Computed values

compound, symmetry, functional, remark, intrinsic resistivity at 300 K [μΩ·cm], measured
zirconium platinum germanide (ZrPtGe), "P63mc, hexagonal", r2SCAN meta-GGA, doubtful, 63.9, "ZrPtGe (Pnma): resistivity = 431 μΩ cm (polycrystal, 300 K, four-probe)"
Cu3Te2, P4mm, r2SCAN meta-GGA, -, 31.4, -